Simulation summary

## Cs₄AuCuAs₂ (No. 12), under 8 GPa pressure
PBEsol+D3 results
V/N: 26 Å^3/atom

## Ga₂Te₅ (No. 87)
DFT (PBEsol) results
V/N: 30 Å^3/atom

## MgCd₃Se₃S (No. 160)
DFT-LDA results
V/N: 26 Å^3/atom

## BaRhAl₂ (No. 166)
DFT (PBEsol) results
V/N: 24 Å^3/atom

## Ag₂PbBr₄ (No. 12), -0.75% biaxial strain parallel to (010)
GFN1-xTB (tight binding) results
remark: doubtful: it relaxed to a cell whose proportions differ from the given one's by over 8%
V/N: 30 Å^3/atom

## VCo (No. 221)
r2SCAN meta-GGA results
V/N: 12 Å^3/atom

## CSi₃ (No. 187)
HSE06 hybrid DFT results
V/N: 15 Å^3/atom

## RaSnF₆ (No. 148), under 12 GPa pressure
r2SCAN meta-GGA results
V/N: 13 Å^3/atom

## AlPSe₃ (No. 12)
HSE06+D3(BJ) results
V/N: 24 Å^3/atom

## YNiC₂ (No. 38)
DFT (PBEsol) results
V/N: 12 Å^3/atom

## Al₄PAsSb₂ (No. 160)
r2SCAN+rVV10 results
V/N: 25 Å^3/atom

## SnSi₅ (No. 44), uniaxial [001] strain of -3%
DFT (PBEsol) results
V/N: 22 Å^3/atom

## RbCd₂BO₃Br₂ (No. 155)
r2SCAN+D3(BJ) results
V/N: 27 Å^3/atom

## Ba₂Au₂Sn (No. 71), -3% biaxial strain parallel to (100)
HSE06 hybrid DFT results
V/N: 29 Å^3/atom

## AsTeBr (No. 186)
PET-OMat-S+D3(BJ) (machine-learned potential) results
V/N: 28 Å^3/atom

## Ni₃C (No. 167)
DFT (PBEsol) results
V/N: 9 Å^3/atom

## PdIn₂ (No. 225)
SCAN+rVV10 results
V/N: 21 Å^3/atom

## Zr₃O (No. 167)
SevenNet-l3i5 (machine-learned potential) results
V/N: 18 Å^3/atom
observed: volume 17.83 Å³/atom (diffraction)

## YTe₂ (No. 129)
optPBE-vdW results
V/N: 30 Å^3/atom

## HfNiSn (No. 194)
DFT (PBEsol) results
V/N: 17 Å^3/atom
observed: HfNiSn (F-43m): volume 18.77 Å³/atom (diffraction)

## NiTeSe (P3m1)
r2SCAN meta-GGA results
V/N: 21 Å^3/atom

## ScAg₅Si (No. 123)
PET-MAD-S 1.6 (machine-learned potential) results
remark: doubtful: it relaxed to a cell whose proportions differ from the given one's by over 8%
V/N: 19 Å^3/atom

## AlInGaBAs₄ (No. 6)
r2SCAN meta-GGA results
V/N: 22 Å^3/atom

## ZrV₅O₃ (No. 157)
PET-OMat-S (machine-learned potential) results
V/N: 14 Å^3/atom

## stannite Cu2CdSnS4 (I-42m)
r2SCAN+D3(BJ) results
V/N: 21 Å^3/atom

## Cs2CdZnF6 (Fm-3m)
HSE06 hybrid DFT results
V/N: 17 Å^3/atom

## SrLaAgAl (F-43m)
HSE06 hybrid DFT results
V/N: 29 Å^3/atom

## scheelite-type SrMoO₄ (No. 88), +3% biaxial strain parallel to (100)
r2SCAN+rVV10 results
V/N: 15 Å^3/atom
observed: unstrained SrMoO4 (I41/a): volume 14.59 Å³/atom (diffraction)

## MgZn₂O₃ (No. 119)
r2SCAN meta-GGA results
V/N: 12 Å^3/atom

## BaCa₃Zn₄Ge₄ (No. 12), uniaxial [001] strain of -1.6%
PET-OMAD-S (machine-learned potential) results
V/N: 22 Å^3/atom

## Al₂BiSbTe₄ (No. 10), under 1 GPa pressure
DFT (PBEsol) results
V/N: 27 Å^3/atom

## TiNbRu2 (Fm-3m)
DFT-LDA results
V/N: 15 Å^3/atom